| Formula | Space group | System | Functional | Remark | Result | experimental value |
|---|---|---|---|---|---|---|
| Mn2Co4GeSb | R-3m | - | PET-OMat-S (machine-learned potential) | - | arithmetic mean of the Voigt and Reuss shear moduli 78.98 GPa; modulus of elasticity (Hill average) 205.5 GPa; elastic tensor component C11 299.1 GPa; elastic tensor component C12 117.4 GPa; elastic tensor component C13 97.77 GPa; elastic tensor component C33 322.6 GPa | - |
| AgAl3 | #123 | - | WC | doubtful | avg. Fermi velocity vF 10.95 10⁵ m/s | - |
| Co4NiSi10 | #12 | - | PBE | - | computed band gap 0.00 eV | - |
| MnNi6O8 | #166 | - | PBE | - | mean atomic volume 9.7 Å³/atom | MnNi6O8 (Fm-3m): volume 9.60 Å³/atom (diffraction) |
| calcium sulfate (CaSO4) | #216 | under uniaxial strain of +2% in the [111] direction | r2SCAN | - | ⟨ε∞⟩ 1.776; long-wavelength index of refraction (isotropic average) 1.333; refractive index difference ne − no 0.003 | unstrained CaSO4 (anhydrite, Cmcm): electronic permittivity 2.5 (polycrystal, at optical frequencies), refractive index 1.575 (at 589 nm, single listed index), size of the birefringence 0.044 (at 589 nm, gamma minus alpha) |
| TiTaNbCo9 | P4mm | +2% biaxial strain in the (001) plane | PW91 | - | N(E) within ~0.4 eV of EF 1.254 states/eV per atom; E_strain 9.534 meV per atom; average in-plane stress (σxx + σyy)/2 (tensile > 0) 6.092 GPa | - |
| Al5Co3Nd2 | #72 | - | PBE | - | lattice parameter along the a axis 9.942 Å; lattice constant b 12.54 Å; c 5.587 Å | - |
| MgSeTeZn | #25 | +1.5% biaxial strain parallel to (001) | HSE06 | - | computed minimum direct energy gap 2.239 eV | - |
| V2Te3 | R-3 | -2% biaxial strain in the (0001) plane | PBE | - | total magnetic moment per atom 0.80 μB/atom | - |
| LiNaNb2O6 | #146 | - | MACE-MPA-0+D3(BJ) (machine-learned potential) | - | E_form -2.63 eV per atom | - |
| Ba2TiSnO6 | Pmm2 | +1.6% uniaxial strain along [001] | PBEsol | - | conduction-band effective mass 0.37 m0 | - |
| N7Nb6Ta | #166 | - | PBE | - | N(E) within ~0.4 eV of EF 0.489 states/eV per atom | - |